Computed values

r²SCAN+rVV10, from the optical spectrum gives Bi3Cu2Sb3O14 (R-3m) a plasma frequency of the conduction electrons of 0.54 eV.
r²SCAN+rVV10, harmonic predicts that In4GeSb2Te (I-42m) has a lowest r2SCAN vibrational frequency among modes that double the unit cell (negative for an imaginary mode) of 29 cm^-1, an ω_max(Γ) (r2SCAN, no LO-TO splitting) of 232 cm^-1, a r2SCAN frequency of the lowest optical mode at Γ (negative values denote imaginary frequencies) of 38 cm^-1, a mode-averaged phonon frequency ω_avg from the r2SCAN meta-GGA of 120 cm^-1, a DFT-r2SCAN zero point energy of 22.3 meV per atom and a first phonon band gap edge ratio from r2SCAN (upper/lower, 1 when there is no gap) of 1.16.
r2SCAN predicts that Ba2S (P4/nmm) has a Fermi velocity (RMS average) of 2.94 10⁵ m/s, an a-axis plasma frequency of 2.46 eV, a plasma frequency along the b axis of 2.46 eV and a plasma energy along the c direction of 0.89 eV.
r2SCAN predicts that the (01-18) facet of Fe3Ni2 (R-3m) has an E_vac − EF of 4.31 eV.
anisotropic Eliashberg theory in PBEsol predicts that La3Ni2B2N3 (I4/mmm) has a superconducting transition temperature from anisotropic Eliashberg theory of 1.5 K. Measurements on La3Ni2B2N3 (I4/mmm) find a superconducting temperature of 12 K (the lower end of 12–13 K).
r²SCAN+U predicts that Bi3V16O32 (P1) (remark: the magnetic order is undecided) has a highest magnetic moment on any atom of 1.39 μB, a Js of 0.46 T and an energy by which FM order is favored over the best competing order of 1 meV per magnetic atom.
LDA gives A15 triniobium aluminide (Pm-3n) a ρ of 7.62 g cm⁻³, an E_hull (compound itself excluded from the hull) of 37 meV per atom and a N(EF) of 1.53 per eV per atom. In experiments on Nb3Al (Pm-3n), the density is 7.3 g/cm³ (A15).
r²SCAN+rVV10 predicts that the (021) facet of MgPb2Bi2 (Cmc21) has a surface energy γ of 0.43 J m-2.
PBEsol, with HSE06's band energies predicts that sphalerite zinc telluride has a relative contribution of acoustic phonons to the resistivity for conduction electrons, to the nearest 5 per cent of 5 %, a momentum relaxation time τm of electrons of 89 fs, a best-axis electron mobility from a full-matrix-element calculation of 1300 cm² V⁻¹ s⁻¹, an abs(S) at ne = 10¹⁸ cm⁻³ (same model) of 200 uV/K, a conduction-band density-of-states mass from the HSE06 band structure of 0.12 m0 and an acoustic-phonon contribution to the hole resistivity, to the nearest 5% of 10 %.
r²SCAN+rVV10, with independent particles gives KPd2As2 (I4/mmm) a 193 nm k value of the film of 1.66, a refractive index n of the film at 193 nm of 1.67 and a layer thickness d (OD = 3, λ = 193 nm) of 65 nm.
r²SCAN+rVV10 gives CaY2Ge4O12 (P4/nbm) an E_form of -2.62 eV atom⁻¹.
Boltzmann equation in PET-OMat, on a structure that the potential relaxed and DFT didn't predicts that Co10Ge3O16 (R-3m) (temperature: 300) (remark: without scattering by spins) has a directionally averaged lattice contribution to the thermal conductivity at 300 K (MLFF + BTE) of 7.94 W/mK, a largest principal value of the lattice thermal conductivity tensor at 300 K (machine learning interatomic potential, phonon BTE) of 8.50 W/mK, a lattice thermal conductivity along the least conductive direction at 300 K (BTE, machine-learned potential) of 7.66 W/mK, a MLIP-based Boltzmann-transport lattice thermal conductivity anisotropy (highest/lowest direction) at 300 K of 1.11, a directionally averaged lattice thermal conductivity κL of the isotopically pure crystal at 300 K from the phonon BTE with an ML potential of 8.08 W/mK and a 300 K lattice thermal conductivity (LTC) along a from the Peierls–Boltzmann equation using a machine-learned potential of 7.66 W/mK.